CsCl-type AlFe by LDA => calculated energy gap 0.00 eV [lab value: band gap = 0 eV (metallic, no gap)]
PdCuAl2 [P4/mmm] by MACE-MPA-0 (machine-learned potential) => E_f -0.54 eV per atom
Mg6NiPtPd4 [I4/mmm], -1.6% uniaxial strain along [001] by r²SCAN => density of states within about 0.4 eV of the Fermi energy 0.309 states/eV per atom, strain energy 0.895 meV per atom, uniaxial stress σ (positive in tension) -0.756 GPa
Sc2Co [I4/mcm] by PBEsol => density of states within about 0.2 eV of the Fermi energy 1.240 states/eV per atom
O₄SiW [I4₁md, tetragonal] by MACE-MPA-0 (machine-learned potential) => wavenumber of the lowest-lying optical phonon at the Brillouin zone centre (negative if imaginary) 81.64 1/cm
ordered In₀.₅Ga₀.₂₅Al₀.₂₅As [I4̄2m, tetragonal] by PET-MAD-S 1.6 (machine-learned potential) => E_f -0.44 eV per atom
S₅SeW₃ [P3m1, trigonal] by GFN1-xTB (tight binding) (remark: doubtful: it relaxed to a cell whose proportions differ from the given one's by over 8%) => atomic volume 17.2 Å³/atom
Cl₄Cs₂I₂Sn [I4/mmm, tetragonal] by PET-OMat-S+D3(BJ) (machine-learned potential) => GH 6.66 GPa, Young's modulus (Voigt–Reuss–Hill average) 16.97 GPa, C11 20.74 GPa, C12 7.28 GPa, C13 8.58 GPa, C33 22.29 GPa
AsBr₂I₃Sn₄ [C2/m, monoclinic] by PET-OMat-S (machine-learned potential) => E_f -0.56 eV per atom
ZnCuSb2 [Amm2] by PBEsol (remark: without LO-TO splitting) => highest phonon wavenumber at q = 0 (without LO–TO splitting) 222 1/cm
AcO₆ScTe [P312, trigonal], +2% strain along [0001], no Poisson relaxation by HSE06 => wavenumber of the lowest-lying optical phonon at the Brillouin zone centre (negative if imaginary) 101.5 1/cm
CO₂ [R3̄c, rhombohedral] by r2SCAN+D3(BJ) => calculated energy gap 7.34 eV
O₄Zn₂Zr [Fd3̄m, cubic] by r²SCAN => atomic volume 11.7 Å³/atom
SrTaN2 [R-3m] by PBEsol => E_f -1.18 eV per atom
ordered Sc₀.₅Ga₀.₅N [Cm, monoclinic] by HISS => atomic volume 12.3 Å³/atom
MoIr4Al5 [P4/mmm] by r²SCAN => E_f -0.84 eV per atom